Simulation summary

Q: What does DFT-PBE give for rhombohedral In4P2AsSb (space group No. 160) ((0001) in-plane biaxial strain of +0.8%)?
A: The (0001) out-of-plane strain is -0.442 %.

Task: estimate the DFT-PBEsol result for a freestanding sheet of InGaS2 (-1% equibiaxial in-plane strain).
Answer: mean NN distance 2.424 Å, separation of the outermost nuclei along the surface normal 4.964 Å, minimum first-shell distance around Ga 2.371 Å and maximum first-shell Ga–neighbour separation r_max 2.605 Å

Task: estimate the DFT-PBEsol result for L10 PdFe (space group P4/mmm) (spins alternating (110) planes).
Answer: volume 13 Å3/atom

Q: What does DFT-PBE give for cubic selenium (Se) (space group No. 221) (remark: doubtful: it includes the strain energy of another functional's geometry)?
A: The relative energy vs. the P3221 polymorph is 148.5 meV atom⁻¹.

Q: What does DFT-PBE give for monoclinic SnGeSi2O8 (space group No. 5) ((100) in-plane biaxial strain of -1.2%)?
A: The calculated smallest direct gap is 3.302 eV.

Q: What does PET-OMat-S (machine-learned potential) give for cubic sulfur (S) (space group No. 221) (+1% [111] uniaxial strain)?
A: The strain-induced change in total energy is 0.280 meV atom⁻¹ and the uniaxial stress (tension positive) is 0.530 GPa.

Task: estimate the rev-vdW-DF2 result for monoclinic WMoS2Te2 (space group No. 8) ((100) in-plane biaxial strain of +1.5%).
Answer: volume 23 Å3/atom

Q: What does PBE+D3(BJ) give for trigonal In3GaSe4 (space group No. 156) (-0.5% [1-100] uniaxial strain)?
A: The calculated band gap is 0.4 eV.

Task: estimate the GFN1-xTB (tight binding) result for 4H-SiC (space group P63mc) (+1.5% biaxial strain in the (0001) plane).
Answer: volume 12 Å3/atom
When unstrained SiC (R3m) is measured, the volume is 10.36 Å³/atom (diffraction).

Task: estimate the PET-MAD-S 1.6 (machine-learned potential) result for trigonal YScN2 (space group No. 156).
Answer: volume 13 Å3/atom

Q: What does PET-MAD-S 1.6 (machine-learned potential) give for Ta3ZrC4 (space group Cmmm)?
A: The volume is 12 Å3/atom.

Task: estimate the DFT-PBE result for wurtzite zinc telluride (space group No. 186).
Answer: volume 29 Å3/atom
In experiments on it, the volume is 27.59 Å³/atom (diffraction).

Task: estimate the DFT (LDA) result for ZnGeN2 (space group P-6m2).
Answer: E_form 0.5 eV/atom

Task: estimate the vdW-DF-cx result for tetragonal WSeO6 (space group No. 123) (3 GPa).
Answer: Fermi-level density of states 0.287 states/eV per atom

Task: estimate the DFT-PBE result for tetragonal MnCo4Ni3 (space group No. 115) (+1% [001] uniaxial strain).
Answer: density of states N(E) averaged over approximately E_F ± 0.2 eV 1.040 states/eV per atom, electron spin polarization in an energy window around E_F -53.58 %, maximum spin magnetic moment on a single atom 3.012 μ_B, strain-induced change in total energy 0.517 meV atom⁻¹ and uniaxial stress (tension positive) 1.632 GPa

Q: What does DFT-PBE give for cubic silicon nitride (Si3N4) (space group No. 220) (constrained to the Ge3N4 lattice)?
A: The static relative permittivity is 11.
Measurements on unstrained Si3N4 (phase not stated) find a static permittivity of 7.5 (300 K).